First-principles data

At the PBEsol level, GaAlIn2Se4 [#1] (+0.8% biaxial strain parallel to (010)) shows a hole mass (harmonic mean over directions) of 0.306 m_e, an energy relative to the unstrained cell of 0.516 meV/atom and a mean in-plane stress, positive in tension of 0.439 GPa.

According to evGW0@r²SCAN, HfSn2F8 [#12] has a calculated smallest direct gap of 6.841 eV.

At the r2SCAN level, Zn4Ru4MgLi3 [#8] shows a volume of 13.5 Å³/atom.

At the SevenNet-0 (machine-learned potential) level, YYbLi2F8 [#82] shows a shear modulus (Hill average) of 24.95 GPa, a Young's modulus (Hill average) of 67.62 GPa, an elastic constant C11 of 111.0 GPa, an elastic constant C12 of 59.93 GPa, an elastic constant C13 of 61.53 GPa and an elastic constant C33 of 111.3 GPa.

At the PET-MAD-S 1.6 (machine-learned potential) level, HfSrBaS4 [#11] shows a formation energy of -2.16 eV/atom.

According to r2SCAN, AgCuTiF8 [#156] (at a pressure of 8 GPa) has a calculated band gap of 0.00 eV.

According to r2SCAN, Ca2B2SiO7 [P-421m] (-1% uniaxial strain along [100]) (remark: doubtful) has a hole mass (harmonic mean over directions) of 4.613 m_e.

According to vdW-DF3-opt2, LaAlTiO5 [C2/c] (+3% biaxial strain in the (001) plane) has a calculated band gap of 3.50 eV.

According to PBEsol+D3, AlGa2PAs2 [#156] has a hole mass (harmonic mean over directions) of 0.163 m_e.

According to r2SCAN, AlPt4Ti5 [#123] has a density of states within about 0.2 eV of the Fermi level of 1.063 states/eV per atom.

At the PBEsol level, MgHgTe2 [#186] (remark: without LO-TO splitting) shows a highest zone-center phonon of 262 cm-1.

At the MS2 level, Cr8Al [I4/mmm] (-1% uniaxial strain along [001]) shows a density of states within about 0.2 eV of the Fermi level of 0.657 states/eV per atom.

At the PBEsol level, La4ZnAg2Ga [R-3m] shows a formation energy of -0.31 eV/atom.

According to rev-vdW-DF2, Mo3SSe5 [#8] has a formation energy of -0.74 eV/atom.

At the GFN1-xTB (tight binding) level, Al2PAs [Pmn21] (+1.2% uniaxial strain along [010]) shows an energy relative to the unstrained cell of 0.874 meV/atom and a uniaxial stress, positive in tension of 1.095 GPa.

At the r2SCAN level, KCl3 [#166] shows a formation energy of -1.14 eV/atom.

At the r²SCAN-L level, beta-ZrSi [#63] (uniaxially strained by +2.25% along [100]) shows a volume of 17.8 Å³/atom. In experiments on unstrained ZrSi (Cmcm), the volume is 17.49 Å³/atom (diffraction).

At the HSE06 level, TiTaNbCo [F-43m] (remark: doubtful: a missing or small moment may come from starting with too little spin, or none) shows a lowest optical phonon at the zone centre (negative if imaginary) of 171.1 cm⁻¹.

At the HSE06+D3 level, HgSe [Pnma] shows a calculated band gap of 2.05 eV. In the lab, HgSe (F-43m) shows a band gap of 0.0 eV (zero-gap material).

According to PET-OMat-S (machine-learned potential), Be5Cd2S7 [#160] has a formation energy of -0.83 eV/atom.

At the r²SCANh level, Ag2Mo2O7 [P-1] shows a calculated smallest direct gap of 3.177 eV. Experimentally, it has a smallest direct gap of 2.71 eV (diffuse reflectance).

At the RPA@r²SCAN level, PtCoTi2Si2 [#160] shows a formation energy of -0.40 eV/atom.

According to PET-OMat-S (machine-learned potential), Cu6Ni [#166] has a lowest optical phonon at the zone centre (negative if imaginary) of 109.1 cm⁻¹.

At the PBE0 level, GaBrI2 [P-1] (at 4 GPa) shows a calculated smallest direct gap of 3.390 eV.